Calculated properties

Compound	Symmetry	System	Method	Remark	Result	measured
SbP3O4F4	#1	-	HSE06+D3(BJ)	-	calculated direct gap E_g,dir 4.840 eV; reciprocal of the direction-averaged inverse hole effective mass 2.223 mₑ; arithmetic mean of the Voigt and Reuss shear moduli 8.73 GPa; isotropic Young's modulus in the Voigt–Reuss–Hill (VRH) scheme 21.98 GPa; polycrystalline Poisson's ratio ν (Hill average) 0.259	-
CoSnPb	Ima2	-	GGA-PBEsol	-	bulk modulus B 102 GPa	-
SrAuP	P63/mmc	on the lattice of SrAuAs	r²SCAN	-	lowest Γ-point phonon frequency excluding acoustic modes (imaginary reported as negative) 47.61 cm⁻¹	-
Sr2AuAs	R3m	-	r²SCAN	-	lowest Γ-point phonon frequency excluding acoustic modes (imaginary reported as negative) 52.26 cm⁻¹; average κ_L at 300 K 0.898 W/mK; lattice contribution to the thermal conductivity normal to the c axis at 300 K 0.982 W/mK; c-axis component of the lattice thermal conductivity tensor at 300 K 0.730 W/mK; mean phonon thermal conductivity κ_ph at 300 K, excluding phonon-isotope scattering 0.898 W/mK	-
Sc3Ru3BP2	P-62m	-	PBEsol+DMFT	-	calculated bandgap 0.00 eV	-
BaInAlGe2	#156	-	MGGAC	-	calculated bandgap 0.00 eV	-
ordered AlP0.25As0.75	#115	+3% (001) biaxial strain	PET-MAD-S 1.6+D3(BJ) (machine-learned potential)	-	ΔE vs. the undeformed cell 12.90 meV atom⁻¹; average in-plane stress (tensile positive) 3.077 GPa	-
LuIn4GaN6	C2/m	-	PET-OMAD-S (machine-learned potential)	-	mean atomic volume 12.1 A^3/atom	-
Zn5SSe2Te2	#160	-	r²SCAN	without LO-TO splitting	top zone-centre optical mode 221 cm⁻¹	-
LaPdMnGe2	I-4m2	-	HSE	-	net magnetic moment μ 0.89 μB per atom	-
kesterite CuAgZnSnS4	-	-	SevenNet-l3i5 (machine-learned potential)	-	mean atomic volume 22.0 A^3/atom	-
cubic KTaO3	-	-2% axial strain in the [111] direction	PET-OMAD-S (machine-learned potential)	without LO-TO splitting	top zone-centre optical mode 544 cm⁻¹	unstrained KTaO3 (Pm-3m): highest zone-centre phonon 546 cm⁻¹ (single crystal, 300 K, hyper-Raman scattering)